Benchmark for KPO3 (P21/c)

Volume
- calculated, r²SCAN: 15.89 Å³/atom
- lab: 15.87 Å³/atom (diffraction)